DFT results

Formula  Symmetry  System  Theory  Remark  Result  measured
Si2GeC  No. 8  uniaxially strained by +1% along [010]  DFT-r2SCAN  -  electronic density of states near the Fermi level (within about 0.2 eV) 0.109 states/eV per atom  -
NaSb  No. 123  -  PBEsol+SOC  -  mean Fermi speed 10.94 10⁵ m/s  -
LiPdGaH6  No. 163  -  WC  doubtful: it includes the strain energy of another functional's geometry  formation energy per atom -0.05 eV per atom  -
IrCu  No. 187  -  DFT (LDA)  -  electronic density of states near the Fermi level (within about 0.2 eV) 1.199 states/eV per atom; mean Fermi speed 3.098 10⁵ m/s  -
HfWN2  P3m1  -  DFT-PBEsol  -  mean atomic volume 12.9 Å³/atom  -
KLuHf2O6  No. 25  -  MACE-MPA-0 (machine-learned potential)  -  formation energy per atom -3.36 eV per atom  -
Si2GeO6  No. 21  +0.8% biaxial strain parallel to (001)  rigid-ion Morse (force field)  -  mean atomic volume 15.0 Å³/atom  -
cubic perovskite caesium cadmium fluoride  No. 221  -  DFT-PBE  -  effective mass of electrons 0.41 m_0  -
MoSeS (molybdenum sulfoselenide)  No. 164  +0.8% biaxial strain parallel to (0001)  GFN1-xTB (tight binding)  doubtful: it relaxed to a cell whose proportions differ from the given one's by over 8%  directionally averaged hole effective mass (harmonic mean) 1.310 m_0; E_strain 1.281 meV/atom; mean in-plane normal stress in the tension-positive convention 1.328 GPa  -
Ga2AlP3  No. 156  -  HSE06@PBE  -  calculated minimum direct band gap 2.328 eV  -
Hf3S2Se3Te  No. 156  +1.2% biaxial strain parallel to (0001)  rev-vdW-DF2  -  mean atomic volume 25.0 Å³/atom  -
ordered Cd0.5Zn0.5S0.5Se0.5  No. 156  under an applied pressure of 4 GPa  DFT (LDA)  -  mean atomic volume 21.5 Å³/atom  -
ScInO2Se  P2/m  at 20 GPa  DFT-PBEsol  -  calculated energy gap 0.00 eV  -
CaCoNiP2  No. 119  -  DFT-PBEsol  -  formation energy per atom -0.92 eV per atom  -
CoNi2Si6  No. 139  +0.5% biaxial strain parallel to (110)  DFT-PBE  -  electronic density of states near the Fermi level (within about 0.2 eV) 0.166 states/eV per atom; E_strain 0.400 meV/atom; mean in-plane normal stress in the tension-positive convention 0.956 GPa  -
Cs2AgYF6  No. 225  -  rev-vdW-DF2  -  effective mass of electrons 0.48 m_0  -
ZrGeSi2O8  No. 12  +0.8% biaxial strain parallel to (001)  HSE06@PBE  -  calculated minimum direct band gap 5.104 eV  -
MoNb6N7  No. 166  -  DFT-PBEsol  -  electronic density of states near the Fermi level (within about 0.4 eV) 0.512 states/eV per atom  -
Na3P  Fm-3m  -  PET-OMat-S (machine-learned potential)  without LO-TO splitting  maximum zone-center phonon frequency (no LO-TO splitting) 193 1/cm  -
TaAs (tantalum monoarsenide)  No. 109  -  DFT (LDA)  -  single-crystal elastic constant C44 95.12 GPa  -
LiHgNiF6  P-31c  -  PBE+U  -  formation energy per atom -2.15 eV per atom  -
RbKBi2O4  C2  -  PBE+D4  -  formation energy per atom -1.34 eV per atom  -
A15 vanadium-gallium  -  +5.4% [001]/[110] shear strain  RPBE  -  total magnetic moment per atom 0.00 μ_B/atom  -
Zr3SiO8  P2/m  at 10 GPa  DFT-PBEsol  -  effective mass of electrons 0.69 m_0  -
Sr2VReO6  No. 225  -  AM05  -  electronic density of states near the Fermi level (within about 0.2 eV) 0.408 states/eV per atom; largest local magnetic moment (spin contribution) 0.000 Bohr magnetons  -
MoReTe4  -  atomically thin sheet  DFT-PBEsol  -  formation energy per atom -0.06 eV per atom  -
MnCo3  Pm-3m  on the lattice of MnZn3  DFT-PBEsol  -  electronic density of states near the Fermi level (within about 0.2 eV) 1.702 states/eV per atom; mean Fermi speed 2.162 10⁵ m/s; spin polarization P close to the Fermi level -59.00 %; largest local magnetic moment (spin contribution) 3.283 Bohr magnetons  unstrained Co0.75Mn0.25 (alloy, Fm-3m): ordered moment = 0.6 μB (for Co, average moment)
HfS2 (hafnium disulphide)  No. 29  -  DFT-HSE06  -  calculated minimum direct band gap 2.341 eV  -
Co3ZnSi5  No. 156  +1.2% biaxial strain parallel to (0001)  DFT-PBE  doubtful  electronic density of states near the Fermi level (within about 0.2 eV) 0.510 states/eV per atom; E_strain 2.856 meV/atom  -
BiSb  R3m  +3% uniaxial strain along [0001]  DFT (LDA)  -  lowest Γ-point phonon frequency excluding acoustic modes (imaginary reported as negative) 93.15 1/cm  -
WSSe  -  atomically thin sheet, under an in-plane biaxial strain of +1.2%  DFT-r2SCAN  -  calculated energy gap 1.50 eV  -
Sc2In2AlN5  Imm2  -  DFT-PBE  -  mean atomic volume 11.6 Å³/atom  -